DFT results

| Crystal | Space group | Functional | Calculated E$_g$ [eV] | measured |
|---|---|---|---|---|
| Al$_2$MgO$_6$Sn | R3 | HSE | 5.54 | - |
| Na7Mg8CdOF23 | P1 | HSE | 5.06 | - |
| Ge(SeO3)2 | Pa-3 | HSE | 5.24 | Ge(SeO3)2 (P21/c): band gap 5.27 eV (powder, optical diffuse reflectance) |
| GaGeLi$_3$Se$_5$ | Pna2$_1$ | HSE | 2.85 | - |
| rock-salt BaO | Fm$\bar{3}$m | PBE0 | 4.03 | band gap 4.0 eV (rocksalt) |
| Ba$_3$NP | Pnma | HSE | 0.95 | - |
| GaPRu$_2$ | P2$_1$ | HSE | 0.44 | - |
| CLaNTh | P4/nmm | r²SCAN | 0.00 | - |
| Tl2WO6 | P212121 | HSE | 2.60 | - |
| MnRbTe$_3$Y | Cmcm | HSE | 2.20 | - |
| BN$_3$Zn$_3$ | P6$_3$/m | r²SCAN | 1.26 | - |
| Ba$_2$O$_6$ReTl | I4/m | HSE | 1.74 | - |
| O$_{22}$P$_6$PtSb$_2$ | R$\bar{3}$ | HSE | 2.53 | - |
| IrSb2 | P21/c | r2SCAN+rVV10 | 0.59 | band gap 0.98 eV (polycrystal, from high-temperature transport measurements) |
| PbS | Pnma | G0W0 with spin-orbit coupling | 1.41 | PbS (phase not stated): band gap 0.41 eV (bulk value) |
| C$_{15}$NSi$_{16}$ | Pm | DD-r2SCANH | 1.38 | - |
| TlTcO4 | I41/a | HSE | 2.83 | - |
| IrAsSe | P213 | r²SCAN | 1.63 | - |
| Ba3Sr3Be2O8 | C2 | an optimally tuned hybrid with spin-orbit coupling | 5.40 | - |
| CuInSe$_2$ | Pmc2$_1$ | r2SCAN+rVV10 | 0.00 | CuInSe2 (chalcopyrite, I-42d): band gap 1.02 eV (300 K) |
| Lu2Y2C3 | Cmmm | HSE | 0.00 | - |
| La3CuSiTe7 | P63 | HSE | 1.64 | - |
| HfMo$_3$O$_8$ | P3m1 | HSE | 1.94 | - |
| Mg$_{22}$SnTe$_{24}$ | P$\bar{4}$2m | HSE | 1.96 | - |
| MnSb$_{10}$Te$_7$ | P$\bar{3}$m1 | HSE | 0.00 | - |
| Ag$_2$HgO$_4$Si | Fmm2 | HSE | 1.17 | - |
| Ca$_2$Li$_2$MgSn$_2$Te$_6$ | R3m | r²SCAN | 1.01 | - |
| AlGaKSe$_4$Tl | P$\bar{4}$2c | HSE | 2.22 | - |
| BaHfN2 | P4/nmm | r2SCAN+rVV10 | 1.60 | band gap 2.17 eV (polycrystal, optical absorption edge) |
| Hf$_6$O$_{21}$SnZr$_4$ | P$\bar{1}$ | HSE | 2.96 | - |
| K3Cu2Au11 | C2/m | r²SCAN | 0.00 | - |
| F$_6$In$_2$Si | Fm$\bar{3}$m | HSE | 4.58 | - |